Calculated properties

We ran PBE0@PBE on a (010)-oriented ordered Si0.5Ge0.5 surface in Cm (H-terminated 7.9 Å slab) and found that its ionization potential is 5.31 eV.
When a (110)-oriented beta-cesium chloride surface (14.6 Å thick) is calculated with GGA-PBE, the ionization potential is 5.50 eV. When CsCl (Pm-3m) is measured, the ionisation energy is 7.71 eV (photoelectric threshold).
When the (11-20) facet of CsRbTiF6 (cesium rubidium titanium fluoride) in P3m1 (12.1 Å thick) is calculated with GGA-PBEsol, the ionization potential is 7.79 eV.
When the (001) surface of BiS2 in C2/m (4.4 Å film) is calculated with GGA-PBEsol, the ionization potential is 5.54 eV.
We ran rSCAN on a 2D slab of As2SSe2 (remark: doubtful) and found that its ionization potential is 5.37 eV.
When a sheet of Al3GaTe2SeS is calculated with PBE0@PBE (remark: doubtful), the ionization potential is 6.43 eV.
When the (001) surface of clinopyroxene MgGeO3 in C2/c (7.7 Å film) is calculated with PBE+D3(BJ) (remark: doubtful: the cells may differ in a second way, such as a distortion that only some of them made, so their differences needn't come from the stated change), the ionization potential is 6.24 eV.
We ran GGA-PBE on a (010)-oriented ordered Zr0.5Ti0.5O2 surface in P2_12_12 (10.3 Å thick) and found that its ionization potential is 6.70 eV.
When a (001)-oriented lithium nitride hydride surface in I4_1/a (7.4 Å thick) is calculated with GGA-PBEsol, the ionization potential is 2.45 eV.
When the (11-20) facet of Ga2AlP3 (gallium aluminum phosphide) in P3m1 (7.7 Å thick) is calculated with PBE+SOC, the ionization potential is 5.52 eV.
We ran GGA-PBE on a (11-20)-oriented GaAlAsSb surface in P3m1 (6.3 Å thick) and found that its ionization potential is 5.05 eV.
We ran r2SCAN meta-GGA on a 2D slab of orthorhombic germanium selenide (2-layer-thick film) and found that its ionization potential is 4.68 eV. As measured, GeSe (orthorhombic layered, Pnma) has an ionisation energy of 5.48 eV (XPS).
When a (110)-oriented KNaGeF6 surface in F-43m (11.7 Å thick) is calculated with GGA-PBE, the ionization potential is 8.31 eV.
When a 2D slab of InGaSeTe in R3m (3-layer-thick film) is calculated with HSE06@PBE (remark: doubtful), the ionization potential is 5.84 eV.
We ran PBEsol+D3 on a 2D slab of InSbSTe2 (remark: doubtful) and found that its ionization potential is 5.62 eV.
We ran AM05 on the (100) surface of orthorhombic MgGeN2 in Pna21 (11.0 Å film) and found that its ionization potential is 4.59 eV.
When a sheet of Sn2AsBr in Pmn21 (2 layers) is calculated with SCAN, the ionization potential is 5.26 eV.
We ran GGA-PBE on a slab cut parallel to the (110) plane of indium arsenide (≈9-Å-thick layer) and found that its ionization potential is 4.89 eV.
When a (110)-oriented zinc-blende aluminum arsenide surface (8.1 Å thick) is calculated with r2SCAN meta-GGA, the ionization potential is 5.67 eV. Experiment gives AlAs (F-43m) an ionisation energy of 6 eV.
We ran PBEsol+D3(BJ) on a 2D slab of GaAlO3 (gallium aluminum oxide) (remark: doubtful) and found that its ionization potential is 8.48 eV.
We ran DFT-LDA on a 2D slab of HfZr2Se6 (hafnium zirconium selenide) in R-3 (number of layers: 1) and found that its ionization potential is 5.74 eV.
We ran GGA-PBEsol on a (0001)-oriented β-tin nitride surface (3.4 Å thick) and found that its ionization potential is 6.14 eV. As measured, Sn3N4 (Fd-3m) has an ionisation energy of 5.9 eV (film).
When a sheet of WMoSe4 in C2/m (3 layers) is calculated with rVV10, the ionization potential is 5.03 eV.
We ran DFT-LDA on a 2D slab of W2MoS3Se3 in Cm (number of layers: 1) (remark: doubtful) and found that its ionization potential is 5.33 eV.